DFT results

rhombohedral In2 N5 Sc2 Y1 (R3̄m) by MACE-MPA-0 (machine-learned potential) -> volume 12.7 Å³/atom
B2 TiAu (Pm-3m) by PBE -> volume 17.6 Å³/atom [lab value: volume 17.23 Å³/atom (diffraction)]